With DFT (PBEsol), we obtain for Ag2SnSbSe4 (space group P2/m) (-3.6% biaxial strain in the (001) plane) a density of states within about 0.2 eV of the Fermi level of 0.206 states/eV per atom, an energy relative to the unstrained cell of 16.35 meV/atom and a mean in-plane stress, positive in tension of -3.348 GPa. With r2SCAN meta-GGA, we obtain for Ba2PtO2F2 (space group I4/mmm) (-2.4% biaxial strain in the (110) plane) a lattice constant a of 4.140 Å, a lattice constant c of 13.81 Å, a density of 7.578 g/cm³, a mean distance to the nearest neighbour of 2.373 Å, a shortest distance from Ba to its first shell of neighbours of 2.600 Å and a longest distance from Ba to its first shell of neighbours of 2.796 Å. With HSE06 hybrid DFT, we obtain for Sr4N2FBr (space group R-3m) a volume of 22 Å³ per atom. With r²SCAN+SOC, we obtain for RhPtAgAl (space group F-43m) (at 10 GPa) a density of states within about 0.2 eV of the Fermi level of 0.558 states/eV per atom and a mean Fermi velocity of 4.360 10⁵ m/s. With rev-vdW-DF2, we obtain for Ga3AlSe3S (space group P3m1) a hole mass (harmonic mean over directions) of 0.351 m_e. Calculations on hexagonal tungsten carbide (space group P-6m2) (+0.75% biaxial strain in the (11-20) plane) with MS-PBEl yield a volume of 11 Å³ per atom. As measured, unstrained WC (P-6m2) has a volume of 10.38 Å³/atom (300 K, diffraction). With PBEsol+DMFT, we obtain for Mg2NiCu (space group Fm-3m) a theoretical band gap of 0.0 eV. With PET-MAD-S 1.6+D3(BJ) (machine-learned potential), we obtain for H3CdSI3 (space group P1) a bulk modulus of 11 GPa. Calculations on B7NAs6 (space group I-4m2) with r²SCAN+D3(BJ) (remark: doubtful: it includes the strain energy of another functional's geometry) yield a formation energy of 0.0 eV per atom. Calculations on PbZrN2 (space group R-3m) with HSE06 hybrid DFT yield a theoretical smallest direct gap of 1.720 eV, a hole mass (harmonic mean over directions) of 0.309 m_e, a shear modulus (Hill average) of 101.9 GPa, a Young's modulus (Hill average) of 253.0 GPa, an elastic constant C11 of 322.5 GPa and an elastic constant C12 of 86.32 GPa. Calculations on Hf2ZrW3N6 (space group P-62m) with HSE06 hybrid DFT yield a density of states within about 0.4 eV of the Fermi level of 0.102 states/eV per atom. Calculations on HfTiS2Se2 (space group P-3m1) (+0.5% biaxial strain in the (0001) plane) with rev-vdW-DF2 yield a volume of 22 Å³ per atom.